BiSb3SeTe5 (Cm), -1.2% biaxial strain in the (100) plane by MACE-MPA-0+D3(BJ) (machine-learned potential) -> V/N 31.0 Å³ per atom
TaNb2N3 (Amm2) by DFT-PBE -> V/N 10.9 Å³ per atom
4H-PbI2 (P6_3mc) by DFT (LDA) -> V/N 39.1 Å³ per atom; vs experiment: volume 41.84 Å³/atom (diffraction)
Li2NaPb (Fm-3m) by DFT (r2SCAN) -> V/N 21.3 Å³ per atom
beta-Zn2V2O7 (C2/m) by DFT-PBE -> V/N 13.1 Å³ per atom; vs experiment: volume 12.71 Å³/atom (diffraction)
ordered In0.75Ga0.25N (P-43m) by GFN1-xTB (tight binding) -> V/N 16.1 Å³ per atom
MoP (Pnma) by PET-MAD-S 1.6 (machine-learned potential) -> V/N 14.5 Å³ per atom; vs experiment: MoP (P-6m2): volume 14.35 Å³/atom (diffraction)
ordered Cd0.5Zn0.5Te (P3m1) by DFT (LDA) -> V/N 30.4 Å³ per atom
rock-salt NbC (Fm-3m) by DFT-PBEsol -> V/N 11.0 Å³ per atom; vs experiment: volume 11.16 Å³/atom (diffraction)
zabuyelite (Li2CO3), -2.25% biaxial strain in the (100) plane by PET-OMat-S (machine-learned potential) -> V/N 9.8 Å³ per atom; vs experiment: unstrained Li2CO3 (C2/c): volume 9.88 Å³/atom (diffraction)
stannite Cu2MgSnSe4 by PET-OMat-S (machine-learned potential) -> V/N 24.7 Å³ per atom
cubic SrRuO3 (Pm-3m) by DFT (r2SCAN) (remark: not the ground state) -> V/N 12.3 Å³ per atom; vs experiment: SrRuO3 (Pnma): volume 12.08 Å³/atom (diffraction)
KLaNb2O6 (P4/mmm) by DFT-PBE -> V/N 13.4 Å³ per atom
Na2Zn2CSe (P4mm) by DFT-PBEsol -> V/N 17.5 Å³ per atom
γ-Ca2SiO4 (Pnma) by rigid-ion Morse (force field) -> V/N 13.9 Å³ per atom; vs experiment: volume 14.02 Å³/atom (diffraction)
CdS (P6_3mc), -0.75% uniaxial strain along [0001] by Stillinger-Weber (force field) -> V/N 24.7 Å³ per atom; vs experiment: unstrained CdS (F-43m): volume 24.81 Å³/atom (diffraction)
YNbO4 (P2/c), +0.8% biaxial strain in the (001) plane by DFT-PBEsol -> V/N 12.1 Å³ per atom; vs experiment: unstrained YNbO4 (C2/c): volume 12.36 Å³/atom (diffraction)
In2GeSiO7 (Cm), -1% uniaxial strain along [100] by DFT-PBEsol -> V/N 12.4 Å³ per atom
ordered NbMoGe1.5Si2.5 (Amm2) by optB88-vdW -> V/N 15.2 Å³ per atom
SnSiN2O (Cc) by DFT-PBEsol -> V/N 15.1 Å³ per atom
InBiCr2O6 (R3) by PET-OMat-S (machine-learned potential) -> V/N 12.5 Å³ per atom
WTiO4 (Cmmm) by DFT (LDA) -> V/N 10.5 Å³ per atom
wurtzite AlN, -0.8% biaxial strain in the (10-10) plane by MEAM (force field) -> V/N 10.4 Å³ per atom; vs experiment: unstrained AlN (P63mc): volume 10.43 Å³/atom (diffraction)
cubic perovskite KMnF3 (Pm-3m) by DFT-PBEsol -> V/N 14.5 Å³ per atom; vs experiment: volume 14.65 Å³/atom (293 K, diffraction)
Au3Si (Fm-3m) by TPSS -> V/N 17.1 Å³ per atom
ordered Ga3.5Al0.5NAs3 (R3) by DFT-PBE -> V/N 18.9 Å³ per atom
HfCl3 (P6_3/mcm), at 1 GPa by DFT (LDA) -> V/N 22.2 Å³ per atom
ordered AlP0.5As0.25Sb0.25 (R3m) by r2SCAN+D3(BJ)-ATM+SOC -> V/N 22.9 Å³ per atom
HfGeN2 (P4/mmm) by PET-MAD-S 1.6 (machine-learned potential) -> V/N 11.6 Å³ per atom
CsCdI3 (Pm-3m) by MS2 -> V/N 42.3 Å³ per atom
ScBSb2 (Cm) by DFT-PBE -> V/N 21.2 Å³ per atom
ordered InAl0.5Ga0.5O3 (Cm), -0.75% biaxial strain in the (001) plane by MACE-MPA-0 (machine-learned potential) -> V/N 12.4 Å³ per atom